* X1-Gd2SiO5: HSE06 calculated Eg^dir 6.60 eV [experimental value: band gap 5.95 eV]
* Ca2HfO4 [Pbca]: HSE06 calculated Eg^dir 6.16 eV, calculated band gap with SOC 6.06 eV
* calcium tin oxide (Ca2SnO4) [No. 55]: HSE06 calculated Eg^dir 4.56 eV, calculated band gap with SOC 4.49 eV [experimental value: band gap 5.05 eV]
* ZnAlSbTe [Pmm2]: HSE06 calculated Eg^dir 1.52 eV, calculated band gap with SOC 1.17 eV
* rock-salt LaP [No. 225]: r2SCAN calculated Eg^dir 0.36 eV
* Na3AsSe3 [No. 198]: HSE06 calculated Eg^dir 2.88 eV
* Li2NiO2 [P-3m1]: r2SCANh calculated Eg^dir 4.75 eV, crystallographic density Dx 4.23 g/cm^3, energy relative to competing phases 2 meV atom⁻¹
* K2BaSnTe4 [I-42m]: HSE06 calculated Eg^dir 1.55 eV, calculated band gap with SOC 1.47 eV